Relaxed structures from a DFT study of interstitial Mn in MoTe2 (P63/mmc)

They can include metastable forms and reference structures, such as a clean host or a free molecule. Learned potentials proposed many of the starting structures, and made any amorphous part.

A periodic cell (MnMo38Te76, atomic moments summing to 2.8 μB), relaxed in r2SCAN+rVV10:
115
Lattice="-12.3977 -9.2029 0 -14.1688 6.1353 0 -7.0844 0 -14.1809" pbc="T T T"
Te -19.48 -4.959 -12.54
Te -10.75 -2.118 -12.54
Te -17.573 4.022 -12.539
Te -17.683 -8.161 -12.381
Te -26.513 -5.121 -12.423
Te -22.999 -5.092 -12.436
Te -15.952 -5.099 -12.438
Te -28.324 -2.068 -12.433
Te -14.188 -2.052 -12.435
Te -24.79 -2.042 -12.448
Te -21.263 -1.999 -12.422
Te -17.704 -2.015 -12.435
Te -26.592 0.994 -12.421
Te -23.047 1.032 -12.435
Te -19.461 1.037 -12.438
Te -15.914 1.012 -12.437
Te -12.393 1.003 -12.437
Te -8.872 1.039 -12.38
Te -21.248 4.069 -12.38
Mo -15.885 -7.126 -10.636
Mo -19.475 -6.799 -10.637
Mo -28.311 -4.136 -10.636
Mo -24.752 -4.067 -10.636
Mo -21.217 -4.052 -10.636
Mo -17.737 -4.058 -10.637
Mo -14.192 -4.089 -10.635
Mo -9.161 -1.197 -10.637
Mo -26.558 -1.06 -10.635
Mo -12.402 -1.062 -10.636
Mo -23.055 -1 -10.635
Mo -19.465 -0.993 -10.637
Mo -15.935 -1.017 -10.637
Mn -7.079 -0.001 -10.638
Mo -21.251 1.99 -10.636
Mo -14.147 2.026 -10.636
Mo -24.835 2.058 -10.635
Mo -17.666 2.059 -10.637
Mo -10.67 2.079 -10.636
Mo -19.164 4.943 -10.636
Te -17.684 -8.163 -8.893
Te -8.87 1.039 -8.895
Te -21.248 4.069 -8.895
Te -22.999 -5.092 -8.835
Te -15.953 -5.098 -8.834
Te -12.422 -5.142 -8.849
Te -28.326 -2.069 -8.838
Te -14.188 -2.053 -8.836
Te -24.789 -2.043 -8.822
Te -21.261 -1.999 -8.85
Te -17.704 -2.015 -8.839
Te -23.046 1.033 -8.836
Te -19.459 1.036 -8.836
Te -15.914 1.012 -8.836
Te -12.392 1.003 -8.834
Te -14.116 4.082 -8.849
Te -19.479 -4.96 -8.734
Te -10.749 -2.117 -8.732
Te -17.573 4.02 -8.735
Te -19.48 -7.156 -5.35
Te -8.856 -1.023 -5.351
Te -15.936 -7.157 -5.345
Te -12.399 -7.159 -5.337
Te -24.795 -4.091 -5.336
Te -21.258 -4.085 -5.339
Te -17.705 -4.085 -5.339
Te -14.168 -4.089 -5.34
Te -10.63 -4.096 -5.34
Te -23.027 -1.024 -5.34
Te -19.483 -1.022 -5.343
Te -15.94 -1.021 -5.34
Te -12.403 -1.02 -5.34
Te -5.311 -1.023 -5.348
Te -21.255 2.043 -5.349
Te -17.709 2.041 -5.338
Te -14.168 2.048 -5.34
Te -10.628 2.047 -5.346
Te -15.934 5.114 -5.334
Mo -19.48 -5.112 -3.551
Mo -10.628 -2.043 -3.552
Mo -7.086 -2.047 -3.554
Mo -8.854 1.023 -3.553
Mo -5.312 1.025 -3.551
Mo -14.17 -8.179 -3.54
Mo -23.024 -5.114 -3.541
Mo -15.939 -5.114 -3.545
Mo -12.4 -5.113 -3.54
Mo -8.854 -5.114 -3.546
Mo -24.796 -2.045 -3.54
Mo -21.254 -2.041 -3.543
Mo -17.712 -2.042 -3.542
Mo -14.172 -2.044 -3.544
Mo -19.486 1.021 -3.548
Mo -15.936 1.022 -3.542
Mo -12.399 1.024 -3.545
Mo -17.711 4.09 -3.545
Mo -14.167 4.089 -3.538
Te -21.246 -4.088 -1.752
Te -10.622 -4.086 -1.753
Te -7.084 -4.089 -1.751
Te -8.854 -1.022 -1.757
Te -5.319 -1.02 -1.758
Te -17.712 2.041 -1.752
Te -10.622 2.039 -1.753
Te -7.083 2.045 -1.754
Te -15.943 -7.157 -1.745
Te -12.397 -7.158 -1.741
Te -24.793 -4.091 -1.741
Te -17.711 -4.091 -1.75
Te -14.172 -4.088 -1.748
Te -23.026 -1.022 -1.743
Te -19.483 -1.02 -1.746
Te -15.94 -1.021 -1.744
Te -12.396 -1.022 -1.75
Te -14.166 2.045 -1.741
Te -15.941 5.113 -1.743

A periodic cell (MnMo18Te36, charge +1, atomic moments summing to 3.8 μB), relaxed in r2SCAN+rVV10 with forces of up to 0.16 eV/Å left:
55
Lattice="10.6266 0 0 5.3133 9.2029 0 0 0 14.1809" pbc="T T T"
Te 1.825 1.089 1.622
Te 5.329 1.084 1.649
Te 3.578 3.995 1.572
Te 7.15 3.943 1.73
Te 8.931 7.286 1.708
Te 8.894 0.925 1.756
Te 10.681 3.977 1.837
Te 12.397 7.076 1.845
Te 5.465 7.049 1.864
Mo 10.723 1.836 3.558
Mo 7.059 1.897 3.557
Mo 3.564 2.053 3.559
Mo 5.168 4.714 3.555
Mo 12.69 4.906 3.56
Mn 10.185 5.795 3.559
Mo 7.476 5.881 3.552
Mo 14.21 8.101 3.558
Mo 10.662 8.44 3.559
Mo 7.239 8.491 3.558
Te 5.465 7.046 5.247
Te 10.688 3.978 5.285
Te 12.399 7.076 5.274
Te 8.894 0.924 5.361
Te 7.153 3.945 5.38
Te 8.928 7.285 5.404
Te 1.826 1.087 5.494
Te 5.331 1.084 5.467
Te 3.585 3.995 5.545
Te 14.167 8.159 8.845
Te 3.538 2.035 8.869
Te 7.089 2.033 8.856
Te 10.615 2.037 8.856
Te 5.315 5.103 8.856
Te 8.851 5.11 8.853
Te 12.389 5.104 8.853
Te 7.076 8.171 8.856
Te 10.631 8.172 8.855
Mo 1.762 1.016 10.646
Mo 5.322 1.014 10.645
Mo 8.857 1.001 10.647
Mo 3.541 4.092 10.647
Mo 7.089 4.084 10.646
Mo 10.623 4.087 10.647
Mo 5.312 7.149 10.648
Mo 12.402 7.149 10.647
Mo 8.857 7.157 10.647
Te 3.54 2.034 12.421
Te 7.089 2.03 12.435
Te 10.616 2.037 12.438
Te 5.316 5.101 12.439
Te 8.851 5.109 12.44
Te 12.389 5.102 12.441
Te 7.077 8.17 12.437
Te 10.631 8.172 12.438
Te 14.167 8.158 12.45

A periodic cell (MnMo18Te36, charge +1, net moment 4 μB), relaxed in HSE06:
55
Lattice="10.6266 0 0 5.3133 9.2029 0 0 0 14.1809" pbc="T T T"
Mn 5.315 9.187 0.052
Te 5.311 1.021 1.824
Te 3.547 4.096 1.814
Te 7.091 4.104 1.813
Te 10.626 4.117 1.804
Te 8.896 7.14 1.765
Te 12.375 7.144 1.783
Te 1.778 1.029 1.902
Te 8.834 1.044 1.879
Te 5.315 7.182 1.932
Mo 3.569 2.067 3.592
Mo 7.053 2.066 3.59
Mo 10.605 2.131 3.612
Mo 5.314 5.075 3.591
Mo 8.86 5.132 3.588
Mo 12.395 5.115 3.588
Mo 7.234 8.117 3.617
Mo 10.621 8.152 3.588
Mo 14.033 8.157 3.618
Te 1.774 1.027 5.344
Te 5.316 7.185 5.325
Te 5.312 1.02 5.354
Te 8.839 1.042 5.361
Te 3.546 4.096 5.366
Te 7.09 4.102 5.364
Te 10.627 4.125 5.38
Te 8.908 7.132 5.422
Te 12.36 7.134 5.406
Te 3.551 2.047 8.797
Te 7.071 2.047 8.797
Te 10.625 2.055 8.8
Te 5.311 5.097 8.798
Te 8.855 5.108 8.806
Te 12.393 5.109 8.804
Te 7.097 8.168 8.795
Te 10.625 8.174 8.808
Te 14.152 8.168 8.801
Mo 1.789 1.028 10.556
Mo 5.316 1.02 10.583
Mo 8.84 1.032 10.557
Mo 3.538 4.092 10.582
Mo 7.089 4.089 10.582
Mo 10.63 4.111 10.586
Mo 5.318 7.141 10.555
Mo 8.873 7.146 10.584
Mo 12.38 7.142 10.586
Te 10.626 2.048 12.302
Te 7.091 8.171 12.303
Te 14.159 8.17 12.298
Te 3.539 2.041 12.353
Te 7.08 2.041 12.356
Te 5.311 5.108 12.352
Te 8.85 5.104 12.365
Te 12.396 5.106 12.364
Te 10.624 8.175 12.36

A periodic cell (MnMo18Te36, net moment 3 μB), relaxed in HSE06:
55
Lattice="10.6266 0 0 5.3133 9.2029 0 0 0 14.1809" pbc="T T T"
Te 10.634 4.199 1.65
Te 8.953 7.11 1.646
Te 12.314 7.11 1.636
Te 1.795 1.037 1.798
Te 5.316 1.019 1.764
Te 8.828 1.045 1.799
Te 3.537 4.097 1.764
Te 7.115 4.107 1.756
Te 5.318 7.119 1.799
Mo 3.57 2.063 3.529
Mo 7.05 2.081 3.528
Mo 10.623 2.375 3.53
Mo 5.326 5.058 3.529
Mo 8.915 5.147 3.529
Mo 12.349 5.146 3.529
Mo 7.371 8.008 3.528
Mo 13.872 8.008 3.529
Mo 10.631 8.122 3.528
Mn 15.935 9.197 3.528
Te 1.795 1.036 5.259
Te 5.317 1.018 5.292
Te 8.828 1.044 5.259
Te 3.537 4.096 5.295
Te 7.115 4.106 5.301
Te 5.319 7.12 5.258
Te 10.634 4.2 5.409
Te 8.953 7.111 5.411
Te 12.313 7.11 5.422
Te 3.54 2.043 8.846
Te 7.083 2.044 8.848
Te 10.625 2.044 8.85
Te 5.312 5.111 8.847
Te 7.083 8.18 8.85
Te 8.851 5.111 8.855
Te 12.401 5.112 8.854
Te 10.626 8.184 8.855
Te 14.17 8.182 8.85
Mo 1.775 1.027 10.621
Mo 5.315 1.032 10.621
Mo 8.858 1.028 10.621
Mo 3.549 4.089 10.62
Mo 7.084 4.091 10.62
Mo 10.63 4.092 10.62
Mo 5.317 7.16 10.619
Mo 8.857 7.163 10.621
Mo 12.404 7.164 10.62
Te 3.54 2.044 12.395
Te 7.082 2.045 12.394
Te 10.626 2.045 12.392
Te 5.311 5.112 12.393
Te 8.851 5.11 12.386
Te 12.401 5.11 12.385
Te 7.082 8.18 12.391
Te 10.627 8.184 12.387
Te 14.171 8.181 12.391

A periodic cell (MnMo18Te36, charge -1, net moment 4 μB), relaxed in HSE06 with forces of up to 0.10 eV/Å left:
55
Lattice="10.6266 0 0 5.3133 9.2029 0 0 0 14.1809" pbc="T T T"
Te 10.638 4.181 1.619
Te 8.949 7.119 1.624
Te 12.29 7.1 1.643
Te 1.792 1.033 1.815
Te 5.321 1.018 1.779
Te 8.825 1.036 1.813
Te 3.526 4.109 1.78
Te 7.163 4.135 1.774
Te 5.311 7.12 1.811
Mo 3.571 2.068 3.531
Mo 7.053 2.095 3.531
Mo 10.604 2.394 3.532
Mo 5.336 5.047 3.531
Mo 12.292 5.135 3.531
Mo 9.012 5.192 3.531
Mo 7.382 7.979 3.53
Mo 13.845 7.99 3.531
Mo 10.6 8.099 3.53
Mn 5.31 9.193 3.528
Te 1.791 1.032 5.246
Te 8.827 1.034 5.249
Te 5.312 7.12 5.249
Te 5.321 1.018 5.282
Te 3.526 4.109 5.283
Te 7.163 4.134 5.288
Te 10.638 4.182 5.443
Te 8.948 7.12 5.436
Te 12.29 7.1 5.418
Te 3.54 2.044 8.842
Te 7.083 2.045 8.843
Te 10.625 2.043 8.846
Te 5.312 5.11 8.841
Te 12.401 5.111 8.85
Te 7.082 8.181 8.846
Te 14.169 8.182 8.848
Te 8.851 5.111 8.853
Te 10.626 8.186 8.851
Mo 1.775 1.027 10.619
Mo 5.316 1.032 10.618
Mo 8.856 1.03 10.62
Mo 3.55 4.09 10.618
Mo 7.082 4.09 10.618
Mo 10.632 4.09 10.618
Mo 5.318 7.158 10.617
Mo 8.857 7.166 10.619
Mo 12.402 7.163 10.618
Te 3.54 2.044 12.395
Te 7.081 2.046 12.396
Te 10.626 2.043 12.391
Te 5.312 5.111 12.394
Te 8.851 5.11 12.384
Te 12.402 5.11 12.386
Te 7.081 8.181 12.391
Te 10.627 8.185 12.387
Te 14.17 8.18 12.389

A periodic cell (MnMo18Te36, charge +3), relaxed in HSE06 with forces of up to 0.14 eV/Å left:
55
Lattice="10.6266 0 0 5.3133 9.2029 0 0 0 14.1809" pbc="T T T"
Te 10.625 4.2 1.618
Te 8.947 7.098 1.616
Te 12.318 7.107 1.611
Te 3.546 4.099 1.745
Te 7.095 4.1 1.703
Te 1.765 1.018 1.784
Te 5.321 1.021 1.758
Te 8.869 1.025 1.794
Te 5.319 7.168 1.799
Mn 0.011 0 3.519
Mo 3.545 2.054 3.516
Mo 7.072 2.087 3.515
Mo 10.632 2.384 3.515
Mo 5.336 5.072 3.516
Mo 8.849 5.112 3.514
Mo 12.369 5.145 3.515
Mo 7.384 8.012 3.515
Mo 13.881 8.012 3.508
Mo 10.638 8.12 3.51
Te 1.764 1.027 5.247
Te 8.87 1.024 5.235
Te 5.32 7.167 5.236
Te 5.323 1.018 5.27
Te 3.542 4.1 5.285
Te 7.1 4.098 5.326
Te 10.624 4.207 5.409
Te 8.947 7.102 5.415
Te 12.321 7.112 5.413
Te 3.541 2.041 8.865
Te 7.084 2.042 8.867
Te 10.625 2.039 8.868
Te 5.312 5.111 8.865
Te 8.853 5.113 8.874
Te 12.399 5.111 8.871
Te 7.083 8.18 8.865
Te 10.625 8.182 8.871
Te 14.168 8.181 8.868
Mo 1.779 1.029 10.635
Mo 5.315 1.025 10.639
Mo 8.856 1.028 10.639
Mo 3.544 4.094 10.633
Mo 7.09 4.095 10.636
Mo 10.63 4.085 10.634
Mo 5.316 7.158 10.633
Mo 8.852 7.167 10.638
Mo 12.408 7.166 10.636
Te 3.537 2.045 12.405
Te 7.083 2.044 12.406
Te 10.625 2.043 12.405
Te 5.31 5.115 12.403
Te 8.855 5.11 12.395
Te 12.398 5.111 12.396
Te 7.079 8.182 12.401
Te 10.626 8.183 12.398
Te 14.168 8.179 12.401

A periodic cell (MnMo18Te36, charge +3, net moment 2 μB), relaxed in HSE06 with forces of up to 0.12 eV/Å left:
55
Lattice="10.6266 0 0 5.3133 9.2029 0 0 0 14.1809" pbc="T T T"
Te 10.627 4.205 1.545
Te 8.949 7.1 1.539
Te 12.327 7.114 1.533
Te 7.102 4.102 1.641
Te 1.797 1.04 1.714
Te 5.323 1.008 1.691
Te 8.834 1.054 1.719
Te 3.535 4.105 1.679
Te 5.329 7.119 1.72
Mo 3.571 2.067 3.431
Mo 7.053 2.1 3.433
Mo 10.628 2.413 3.438
Mo 5.339 5.05 3.433
Mo 8.866 5.121 3.427
Mo 12.35 5.154 3.428
Mo 7.403 7.998 3.434
Mo 13.862 8.003 3.435
Mo 10.636 8.099 3.425
Mn 0.004 0.004 3.466
Te 1.809 1.046 5.186
Te 5.319 1.005 5.191
Te 8.819 1.058 5.186
Te 3.532 4.103 5.203
Te 7.103 4.101 5.241
Te 5.324 7.108 5.182
Te 10.622 4.208 5.334
Te 8.948 7.096 5.336
Te 12.32 7.111 5.342
Te 3.54 2.046 8.936
Te 7.084 2.046 8.941
Te 10.626 2.047 8.942
Te 5.312 5.116 8.94
Te 8.851 5.113 8.946
Te 12.399 5.114 8.945
Te 7.084 8.184 8.943
Te 10.625 8.186 8.946
Te 14.17 8.184 8.941
Mo 1.776 1.03 10.724
Mo 5.315 1.034 10.722
Mo 8.86 1.026 10.724
Mo 3.55 4.087 10.72
Mo 7.082 4.091 10.723
Mo 10.63 4.091 10.723
Mo 5.318 7.164 10.723
Mo 8.858 7.161 10.725
Mo 12.405 7.165 10.724
Te 3.541 2.04 12.478
Te 7.081 2.039 12.474
Te 10.624 2.04 12.475
Te 5.308 5.109 12.472
Te 8.849 5.103 12.462
Te 12.402 5.105 12.461
Te 7.081 8.178 12.472
Te 10.625 8.182 12.463
Te 14.169 8.177 12.475

A periodic cell (MnMo18Te36, charge -3), relaxed in HSE06 with forces of up to 0.20 eV/Å left:
55
Lattice="10.6266 0 0 5.3133 9.2029 0 0 0 14.1809" pbc="T T T"
Te 10.635 4.171 1.63
Te 8.942 7.128 1.626
Te 12.286 7.091 1.647
Te 1.753 1.012 1.84
Te 5.328 1.024 1.753
Te 8.858 1 1.816
Te 3.543 4.103 1.764
Te 7.153 4.136 1.786
Te 5.306 7.171 1.813
Mo 3.58 2.062 3.525
Mo 7.073 2.073 3.524
Mo 10.599 2.373 3.532
Mo 5.329 5.091 3.522
Mo 12.317 5.111 3.529
Mo 9.005 5.199 3.529
Mo 7.37 7.992 3.527
Mo 13.853 7.993 3.529
Mo 10.594 8.12 3.528
Mn 15.916 9.186 3.529
Te 1.754 1.013 5.209
Te 8.858 1.006 5.23
Te 5.31 7.17 5.228
Te 5.328 1.025 5.298
Te 3.545 4.102 5.289
Te 7.152 4.133 5.263
Te 10.638 4.175 5.429
Te 8.942 7.134 5.43
Te 12.288 7.093 5.41
Te 3.531 2.053 8.832
Te 10.652 2.053 8.834
Te 5.278 5.103 8.805
Te 12.4 5.089 8.823
Te 7.104 2.067 8.883
Te 8.856 5.112 8.885
Te 7.065 8.175 8.864
Te 10.647 8.199 8.891
Te 14.161 8.162 8.879
Mo 8.932 1.044 10.625
Mo 1.779 1.056 10.62
Mo 5.286 1.105 10.623
Mo 3.531 4.095 10.622
Mo 10.685 4.071 10.623
Mo 7.01 4.159 10.624
Mo 5.302 7.084 10.623
Mo 12.428 7.067 10.626
Mo 8.841 7.17 10.623
Te 3.529 2.052 12.411
Te 7.102 2.065 12.368
Te 10.653 2.051 12.41
Te 5.279 5.104 12.439
Te 8.856 5.112 12.365
Te 12.401 5.087 12.422
Te 7.064 8.177 12.379
Te 10.643 8.199 12.358
Te 14.164 8.16 12.369

A periodic cell (MnMo18Te36, charge -3, net moment 6 μB), relaxed in HSE06:
55
Lattice="10.6266 0 0 5.3133 9.2029 0 0 0 14.1809" pbc="T T T"
Te 10.637 4.19 1.615
Te 8.951 7.121 1.609
Te 12.316 7.11 1.61
Te 1.791 1.035 1.818
Te 5.312 0.982 1.784
Te 8.822 1.042 1.813
Te 3.503 4.111 1.785
Te 7.163 4.134 1.793
Te 5.314 7.117 1.809
Mo 3.573 2.062 3.529
Mo 7.036 2.071 3.529
Mo 10.624 2.418 3.529
Mo 5.314 5.055 3.527
Mo 9.029 5.216 3.527
Mo 12.266 5.188 3.527
Mo 7.409 7.986 3.526
Mo 10.627 8.032 3.528
Mo 13.838 7.984 3.527
Mn 15.928 9.193 3.531
Te 1.792 1.033 5.24
Te 8.823 1.04 5.247
Te 5.314 7.115 5.246
Te 5.312 0.982 5.273
Te 3.503 4.112 5.271
Te 7.163 4.135 5.262
Te 10.636 4.192 5.442
Te 8.951 7.122 5.445
Te 12.316 7.111 5.444
Te 10.629 2.046 8.823
Te 3.495 2.061 8.809
Te 5.299 5.102 8.849
Te 12.398 5.059 8.812
Te 7.084 2.052 8.858
Te 8.86 5.117 8.865
Te 7.092 8.18 8.856
Te 10.678 8.215 8.904
Te 14.167 8.185 8.872
Mo 1.76 1.044 10.621
Mo 5.232 1.139 10.621
Mo 8.906 1.071 10.622
Mo 3.514 4.069 10.621
Mo 7.074 4.104 10.621
Mo 10.645 4.068 10.621
Mo 12.444 7.022 10.621
Mo 5.329 7.145 10.62
Mo 8.866 7.169 10.621
Te 10.679 8.214 12.338
Te 10.63 2.047 12.421
Te 3.496 2.062 12.434
Te 7.082 2.053 12.386
Te 5.298 5.105 12.392
Te 8.859 5.118 12.377
Te 12.398 5.059 12.43
Te 7.091 8.18 12.385
Te 14.169 8.184 12.37

A periodic cell (MnMo18Te36, charge +3, net moment 2 μB), relaxed in HSE06 with forces of up to 0.17 eV/Å left:
55
Lattice="10.6266 0 0 5.3133 9.2029 0 0 0 14.1809" pbc="T T T"
Te 10.595 4.218 1.627
Te 8.917 7.108 1.624
Te 12.293 7.121 1.606
Te 3.493 4.103 1.745
Te 7.065 4.101 1.731
Te 5.281 1.008 1.75
Te 1.774 1.052 1.79
Te 8.786 1.058 1.794
Te 5.284 7.113 1.798
Mn 10.593 0.011 3.525
Mo 3.558 2.083 3.524
Mo 6.988 2.092 3.526
Mo 10.599 2.425 3.523
Mo 5.282 5.038 3.523
Mo 8.835 5.135 3.524
Mo 12.333 5.163 3.524
Mo 7.372 8.011 3.525
Mo 13.816 8.006 3.524
Mo 10.609 8.128 3.523
Te 5.277 1.013 5.299
Te 1.771 1.057 5.26
Te 8.784 1.063 5.256
Te 3.491 4.109 5.303
Te 7.062 4.106 5.318
Te 5.282 7.117 5.252
Te 10.591 4.22 5.42
Te 8.917 7.112 5.426
Te 12.29 7.125 5.442
Te 3.539 2.044 8.855
Te 7.083 2.044 8.857
Te 10.626 2.046 8.858
Te 5.311 5.114 8.857
Te 8.849 5.112 8.864
Te 12.4 5.112 8.864
Te 7.083 8.182 8.858
Te 10.624 8.187 8.866
Te 14.169 8.182 8.858
Mo 1.775 1.027 10.626
Mo 5.316 1.033 10.627
Mo 8.862 1.026 10.626
Mo 3.552 4.088 10.624
Mo 7.083 4.091 10.626
Mo 10.631 4.094 10.624
Mo 5.318 7.163 10.626
Mo 8.859 7.161 10.627
Mo 12.404 7.164 10.626
Te 3.54 2.042 12.394
Te 7.085 2.041 12.392
Te 10.627 2.042 12.392
Te 5.312 5.111 12.392
Te 8.851 5.106 12.384
Te 12.403 5.107 12.383
Te 7.084 8.178 12.391
Te 10.627 8.182 12.385
Te 14.171 8.178 12.392

A periodic cell (MnMo18Te36, charge +1, net moment 4 μB), relaxed in DD-RSH-CAM:
55
Lattice="10.6266 0 0 5.3133 9.2029 0 0 0 14.1809" pbc="T T T"
Mn 5.303 9.158 0.039
Te 5.31 1.041 1.842
Te 3.512 4.087 1.784
Te 7.082 4.086 1.843
Te 10.639 4.087 1.819
Te 12.399 7.165 1.845
Te 8.844 1.045 1.902
Te 1.796 1.079 1.855
Te 5.353 7.124 1.939
Te 8.856 7.164 1.855
Mo 7.061 2.05 3.623
Mo 3.539 2.085 3.618
Mo 10.645 2.069 3.634
Mo 5.227 5 3.62
Mo 8.896 5.076 3.608
Mo 12.399 5.094 3.607
Mo 10.629 8.2 3.613
Mo 14.147 8.179 3.636
Mo 7.124 8.289 3.641
Te 5.306 1.035 5.391
Te 8.856 1.032 5.394
Te 1.788 1.077 5.436
Te 3.509 4.082 5.436
Te 7.089 4.094 5.386
Te 10.639 4.097 5.405
Te 5.343 7.127 5.356
Te 8.864 7.152 5.379
Te 12.389 7.155 5.385
Te 3.553 2.049 8.78
Te 7.069 2.049 8.772
Te 10.624 2.057 8.772
Te 5.312 5.097 8.773
Te 8.856 5.109 8.777
Te 12.392 5.109 8.78
Te 7.098 8.169 8.773
Te 10.624 8.176 8.772
Te 14.153 8.166 8.772
Mo 1.786 1.031 10.536
Mo 8.84 1.034 10.531
Mo 5.317 7.137 10.533
Mo 5.317 1.014 10.563
Mo 3.541 4.096 10.563
Mo 7.09 4.092 10.561
Mo 10.628 4.11 10.562
Mo 8.883 7.146 10.558
Mo 12.372 7.144 10.558
Te 3.54 2.041 12.334
Te 7.083 2.042 12.337
Te 10.62 2.048 12.285
Te 5.313 5.107 12.338
Te 8.853 5.108 12.348
Te 12.393 5.108 12.345
Te 7.098 8.165 12.275
Te 10.624 8.175 12.347
Te 14.15 8.167 12.269

A periodic cell (MnMo18Te36, net moment 3 μB), relaxed in DD-RSH-CAM with forces of up to 0.20 eV/Å left:
55
Lattice="10.6266 0 0 5.3133 9.2029 0 0 0 14.1809" pbc="T T T"
Te 10.634 4.206 1.636
Te 8.958 7.108 1.632
Te 12.31 7.108 1.622
Te 1.808 1.045 1.786
Te 5.316 1.018 1.76
Te 8.814 1.054 1.786
Te 3.536 4.098 1.76
Te 7.116 4.108 1.75
Te 5.318 7.102 1.787
Mo 3.573 2.065 3.529
Mo 7.046 2.084 3.528
Mo 10.622 2.395 3.529
Mo 5.328 5.052 3.529
Mo 8.918 5.149 3.529
Mo 12.346 5.147 3.529
Mo 7.388 7.997 3.528
Mo 13.856 7.999 3.529
Mo 10.631 8.118 3.528
Mn 15.935 9.197 3.528
Te 1.808 1.044 5.271
Te 5.317 1.018 5.296
Te 8.814 1.054 5.272
Te 3.536 4.097 5.299
Te 7.117 4.107 5.308
Te 5.319 7.103 5.27
Te 10.634 4.206 5.423
Te 8.958 7.108 5.424
Te 12.31 7.109 5.436
Te 3.539 2.043 8.842
Te 7.083 2.043 8.844
Te 10.625 2.043 8.846
Te 5.311 5.11 8.842
Te 12.401 5.111 8.85
Te 7.083 8.18 8.845
Te 14.17 8.182 8.846
Te 8.85 5.111 8.851
Te 10.626 8.184 8.851
Mo 1.775 1.027 10.621
Mo 5.315 1.032 10.621
Mo 8.858 1.028 10.622
Mo 3.55 4.089 10.62
Mo 7.083 4.091 10.62
Mo 10.63 4.092 10.619
Mo 5.317 7.159 10.619
Mo 8.857 7.163 10.621
Mo 12.405 7.164 10.62
Te 3.539 2.044 12.399
Te 7.082 2.044 12.399
Te 10.625 2.044 12.396
Te 5.311 5.112 12.397
Te 8.851 5.109 12.389
Te 12.401 5.11 12.389
Te 7.081 8.18 12.395
Te 10.627 8.184 12.391
Te 14.171 8.18 12.395

A periodic cell (MnMo18Te36, charge -1, net moment 4 μB), relaxed in DD-RSH-CAM:
55
Lattice="10.6266 0 0 5.3133 9.2029 0 0 0 14.1809" pbc="T T T"
Te 10.639 4.179 1.603
Te 8.948 7.121 1.607
Te 12.289 7.1 1.631
Te 1.813 1.047 1.799
Te 5.321 1.015 1.771
Te 8.802 1.05 1.794
Te 3.523 4.111 1.772
Te 7.17 4.139 1.77
Te 5.313 7.09 1.789
Mo 3.58 2.074 3.53
Mo 7.046 2.1 3.53
Mo 10.599 2.422 3.531
Mo 5.336 5.041 3.53
Mo 12.282 5.134 3.53
Mo 9.029 5.203 3.53
Mo 7.404 7.96 3.529
Mo 13.827 7.976 3.53
Mo 10.593 8.09 3.53
Mn 5.31 9.192 3.527
Te 1.813 1.045 5.26
Te 5.321 1.015 5.288
Te 8.802 1.048 5.266
Te 3.523 4.111 5.289
Te 7.17 4.138 5.291
Te 5.314 7.09 5.269
Te 12.289 7.101 5.429
Te 10.638 4.181 5.458
Te 8.947 7.122 5.453
Te 3.541 2.044 8.837
Te 7.083 2.045 8.838
Te 10.625 2.042 8.842
Te 5.312 5.109 8.836
Te 12.402 5.111 8.847
Te 7.082 8.181 8.841
Te 10.626 8.187 8.849
Te 14.169 8.181 8.843
Te 8.851 5.111 8.851
Mo 1.775 1.027 10.619
Mo 5.315 1.033 10.619
Mo 8.855 1.029 10.62
Mo 3.551 4.089 10.619
Mo 7.08 4.089 10.619
Mo 10.632 4.09 10.618
Mo 5.317 7.157 10.618
Mo 8.857 7.166 10.62
Mo 12.402 7.163 10.619
Te 3.54 2.045 12.401
Te 7.082 2.046 12.402
Te 10.625 2.043 12.397
Te 5.312 5.111 12.4
Te 8.851 5.11 12.387
Te 12.402 5.11 12.389
Te 7.08 8.181 12.396
Te 10.627 8.185 12.391
Te 14.17 8.18 12.395

A periodic cell (MnMo18Te36, charge +3), relaxed in DD-RSH-CAM:
55
Lattice="10.6266 0 0 5.3133 9.2029 0 0 0 14.1809" pbc="T T T"
Te 10.63 4.194 1.621
Te 8.945 7.101 1.621
Te 12.323 7.109 1.609
Te 5.319 1.025 1.743
Te 3.55 4.096 1.736
Te 7.099 4.1 1.705
Te 1.781 1.018 1.773
Te 8.852 1.036 1.778
Te 5.321 7.145 1.787
Mo 3.549 2.055 3.509
Mo 7.072 2.08 3.508
Mo 10.631 2.359 3.507
Mo 5.333 5.072 3.512
Mo 8.868 5.123 3.505
Mo 12.368 5.142 3.508
Mo 7.361 8.024 3.512
Mo 13.893 8.021 3.502
Mo 10.633 8.128 3.5
Mn 5.313 9.198 3.527
Te 8.846 1.04 5.249
Te 1.781 1.04 5.258
Te 5.319 1.02 5.271
Te 3.537 4.099 5.285
Te 7.106 4.1 5.314
Te 5.321 7.137 5.251
Te 10.625 4.205 5.393
Te 8.947 7.11 5.403
Te 12.321 7.118 5.403
Te 3.544 2.042 8.865
Te 7.081 2.042 8.867
Te 10.625 2.037 8.865
Te 5.313 5.108 8.864
Te 8.853 5.115 8.874
Te 12.398 5.114 8.867
Te 7.083 8.18 8.862
Te 10.625 8.181 8.872
Te 14.17 8.182 8.868
Mo 1.782 1.03 10.64
Mo 5.316 1.021 10.649
Mo 8.854 1.032 10.645
Mo 3.539 4.097 10.639
Mo 7.093 4.096 10.643
Mo 10.633 4.082 10.638
Mo 5.318 7.154 10.639
Mo 8.849 7.171 10.647
Mo 12.411 7.167 10.644
Te 3.534 2.046 12.411
Te 7.082 2.046 12.414
Te 10.627 2.044 12.412
Te 5.309 5.113 12.409
Te 8.856 5.11 12.4
Te 12.396 5.11 12.404
Te 7.076 8.184 12.41
Te 10.626 8.179 12.407
Te 14.17 8.181 12.408
